Simulation summary

formula	space group	case	functional	result	measured
CaZn₃O₄	Amm2, no. 38	-	GGA-PBE	ρ_calc 4.377 g cm⁻³; average nearest-neighbor distance 2.011 Å; lattice parameter a 3.408 Å; length of lattice vector b 7.996 Å; lattice constant c 8.360 Å; mean distance between the calcium site and the 4 closest atoms 2.209 Å	-
Zr₂VCN₂	P3m1, no. 156	-	GGA-PBE	ρ_calc 6.731 g cm⁻³; average nearest-neighbor distance 2.207 Å; lattice parameter a 3.197 Å; lattice constant c 7.620 Å; mean distance between the zirconium site and the 6 closest atoms 2.277 Å	-
SrMgBr₄	P4/mmm, no. 123	-	GGA-PBE	ρ_calc 3.913 g cm⁻³; average nearest-neighbor distance 3.055 Å; lattice parameter a 5.032 Å; lattice constant c 7.234 Å; mean distance between the bromine site and the 9 closest atoms 3.335 Å	-
TaSbCl	P3m1, no. 156	-	PBE+D3(BJ)	ρ_calc 8.763 g cm⁻³; average nearest-neighbor distance 2.670 Å; lattice parameter a 3.146 Å; lattice constant c 7.477 Å; mean distance between the chlorine site and the 3 closest atoms 2.523 Å	-
CaPbPBr	Pmm2, no. 25	-	r²SCAN	ρ_calc 3.834 g cm⁻³; average nearest-neighbor distance 2.738 Å; lattice parameter a 4.117 Å; length of lattice vector b 4.663 Å; lattice constant c 8.080 Å; mean distance between the calcium site and the 4 closest atoms 2.804 Å	-
CoTi	Pm3̄m, no. 221	-	GGA-PBEsol	ρ_calc 7.001 g cm⁻³; average nearest-neighbor distance 2.543 Å; lattice parameter a 2.937 Å; mean distance between the titanium site and the 8 closest atoms 2.543 Å	a = 2.995 Å (CsCl type)
tetradymite-type Sb₂SeTe₂	-	-	PBE+D3(BJ)	ρ_calc 6.463 g cm⁻³; average nearest-neighbor distance 2.987 Å; lattice parameter a 4.188 Å; lattice constant c 29.32 Å; mean distance between the antimony site and the 6 closest atoms 2.990 Å	a = 4.188, c = 29.937 Å (tetradymite type)
InGaAs₂	P3m1, no. 156	-	GGA-PBE	ρ_calc 5.200 g cm⁻³; average nearest-neighbor distance 2.543 Å; lattice parameter a 4.211 Å; lattice constant c 6.955 Å; mean distance between the arsenic site and the 4 closest atoms 2.590 Å	-
PbMoO3Se	Amm2	-	GGA-PBEsol	ρ_calc 6.573 g cm⁻³; average nearest-neighbor distance 2.086 Å; lattice parameter a 3.286 Å; length of lattice vector b 6.449 Å; lattice constant c 10.26 Å; mean distance between the molybdenum site and the 4 closest atoms 1.883 Å	-
AgSe	C2/c, no. 15	-	DFT-LDA	ρ_calc 7.722 g cm⁻³; average nearest-neighbor distance 2.527 Å; lattice parameter a 6.429 Å; length of lattice vector b 4.105 Å; lattice constant c 6.415 Å; conventional-cell β 108.4 °	-
Li₂Co₃TaO₈	R3̄m, no. 166	-	GGA-PBE	ρ_calc 5.986 g cm⁻³; average nearest-neighbor distance 1.932 Å; lattice parameter a 5.838 Å; lattice constant c 14.09 Å; mean distance between the tantalum site and the 6 closest atoms 2.007 Å	-
corundum-type In₂O₃	-	-	GGA-PBE	ρ_calc 7.008 g cm⁻³; average nearest-neighbor distance 2.151 Å; lattice parameter a 5.564 Å; lattice constant c 14.72 Å; mean distance between the indium site and the 6 closest atoms 2.217 Å	density 7.311 g/cm³ (hexagonal), a = 5.487, c = 14.51 Å (α, corundum)
Eu₂HgAl	Fm3̄m, no. 225	-	GGA-PBE	ρ_calc 7.773 g cm⁻³; average nearest-neighbor distance 3.328 Å; lattice parameter a 7.687 Å; mean distance between the aluminum site and the 8 closest atoms 3.328 Å	-
SrSnSe₂	Imma, no. 74	-	GGA-PBE	ρ_calc 5.065 g cm⁻³; average nearest-neighbor distance 3.090 Å; lattice parameter a 8.769 Å; length of lattice vector b 12.41 Å; lattice constant c 8.780 Å	-
TiAg₃Al₈	C222, no. 21	-	GGA-PBEsol	ρ_calc 4.639 g cm⁻³; average nearest-neighbor distance 2.695 Å; lattice parameter a 5.345 Å; length of lattice vector b 9.166 Å; lattice constant c 8.581 Å; mean distance between the silver site and the 10 closest atoms 2.723 Å	-
AgCu3O2	R-3m	-	GGA-PBEsol	ρ_calc 6.642 g cm⁻³; average nearest-neighbor distance 1.887 Å	-
orthorhombic LaYO₃	Pnma, no. 62	-	GGA-PBE	ρ_calc 5.922 g cm⁻³; average nearest-neighbor distance 2.286 Å; lattice parameter a 6.104 Å; length of lattice vector b 8.588 Å; lattice constant c 5.901 Å; mean distance between the yttrium site and the 6 closest atoms 2.277 Å	a = 6.086, b = 8.511, c = 5.89 Å (powder, diffraction, on the paper's own axes)
SrPd	Cmcm, no. 63	-	GGA-PBE	ρ_calc 5.788 g cm⁻³; average nearest-neighbor distance 3.006 Å; lattice parameter a 4.285 Å; length of lattice vector b 11.40 Å; lattice constant c 4.558 Å; mean distance between the palladium site and the 2 closest atoms 2.796 Å	a = 4.19, b = 11.31, c = 4.52 Å (on the paper's own axes)
TaCrN2	Imm2	-	GGA-PBE	ρ_calc 11.16 g cm⁻³; average nearest-neighbor distance 2.120 Å; lattice parameter a 2.892 Å; length of lattice vector b 5.501 Å; lattice constant c 4.878 Å; mean distance between the chromium site and the 6 closest atoms 2.147 Å	-
Ru₂PdNiSi₈	P2/m, no. 10	-	r²SCAN	ρ_calc 5.592 g cm⁻³; average nearest-neighbor distance 2.379 Å; lattice parameter a 6.937 Å; length of lattice vector b 3.874 Å; lattice constant c 7.016 Å; conventional-cell β 111.2 °	-
chalcopyrite MgSiP2	I-42d	-	GGA-PBEsol	ρ_calc 2.292 g cm⁻³; average nearest-neighbor distance 2.322 Å; lattice parameter a 5.735 Å; lattice constant c 10.08 Å; minimum Mg–neighbor distance d_min 2.541 Å	density 2.29 g/cm³ (chalcopyrite, from lattice constants), a = 5.72, c = 10.11 Å
Sn4SSeTe2	P2/m	-	GGA-PBE	ρ_calc 5.921 g cm⁻³; average nearest-neighbor distance 3.035 Å; lattice parameter a 7.554 Å; length of lattice vector b 4.374 Å; lattice constant c 7.576 Å; conventional-cell β 109.5 °	-
Hg₅S₂Se₂Te	I4̄m2, no. 119	-	GGA-PBE	ρ_calc 7.392 g cm⁻³; average nearest-neighbor distance 2.683 Å; lattice parameter a 4.435 Å; lattice constant c 30.90 Å; mean distance between the mercury site and the 4 closest atoms 2.705 Å	-
PtLiSi	F4̄3m, no. 216	under biaxial strain of +1% in the (001) plane	GGA-PBEsol	ρ_calc 8.336 g cm⁻³; average nearest-neighbor distance 2.460 Å; shortest Si–X distance (X in the first shell) 2.460 Å; first-shell Si bond distance (max.) 2.460 Å; strain component in the direction normal to (001) -1.419 %	-
Cu₂In₂Bi	P3m1, no. 156	-	GGA-PBE	ρ_calc 8.510 g cm⁻³; average nearest-neighbor distance 2.774 Å; lattice parameter a 4.517 Å; lattice constant c 12.49 Å; mean first-shell distance at the Cu site 2.901 Å	-
TaCoNiAl	P4mm, no. 99	-	GGA-PBE	ρ_calc 10.36 g cm⁻³; average nearest-neighbor distance 2.520 Å; lattice parameter a 2.804 Å; lattice constant c 6.638 Å; mean distance between the tantalum site and the 14 closest atoms 2.818 Å	-
ZnAl2O4 spinel	Fd-3m	-2.4% biaxial strain in the (001) plane	GGA-PBE	ρ_calc 4.558 g cm⁻³; average nearest-neighbor distance 1.913 Å; shortest Zn–X distance (X in the first shell) 1.959 Å; first-shell Zn bond distance (max.) 1.959 Å; strain component in the direction normal to (001) 2.585 %	unstrained ZnAl2O4 (gahnite, Fd-3m): density 4.55 g/cm³
RhRuZn₂	Fm3̄m, no. 225	-	GGA-PBE	ρ_calc 10.06 g cm⁻³; average nearest-neighbor distance 2.618 Å; lattice parameter a 6.047 Å; mean distance between the rhodium site and the 8 closest atoms 2.618 Å	-
fluorite-type TiH₂	-	-	GGA-PBEsol	ρ_calc 3.953 g cm⁻³; average nearest-neighbor distance 1.895 Å; lattice parameter a 4.376 Å; mean distance between the titanium site and the 8 closest atoms 1.895 Å	density 3.75 g/cm³ (fcc), a = 4.43 Å (δ hydride, face-centered cubic, stoichiometry close to TiH2)
TaSbS5	I4mm	-	GGA-PBEsol	ρ_calc 3.330 g cm⁻³; average nearest-neighbor distance 2.352 Å; lattice parameter a 6.060 Å; lattice constant c 12.58 Å; mean distance between the sulfur site and the 2 closest atoms 2.570 Å	-
Ga₃AlSb₄	Pc, no. 7	-	DFT-LDA	ρ_calc 5.353 g cm⁻³; average nearest-neighbor distance 2.625 Å; lattice parameter a 7.435 Å; length of lattice vector b 8.604 Å; lattice constant c 7.434 Å; conventional-cell β 109.4 °	-
tiemannite (HgSe)	-	under biaxial strain of +0.75% in the (001) plane	r²SCAN	ρ_calc 7.830 g cm⁻³; average nearest-neighbor distance 2.680 Å; shortest Hg–X distance (X in the first shell) 2.680 Å; first-shell Hg bond distance (max.) 2.680 Å; strain component in the direction normal to (001) -1.183 %	unstrained HgSe (sphalerite, F-43m): density 8.25 g/cm³